How well do first-principles methods describe GdNi3Al9 (R32)?

Lattice constant a. Calculations give 7.299 Å with PBE+U. In the lab it is 7.301 Å (diffraction).

Lattice constant c. Calculations give 27.51 Å with PBE+U. In the lab it is 27.478 Å (single crystal, single-crystal X-ray diffraction).

Volume. Calculations give 15.97 Å³/atom with r2SCAN and 16.27 Å³/atom with PBE+U. Measurements give 16.26 Å³/atom (diffraction).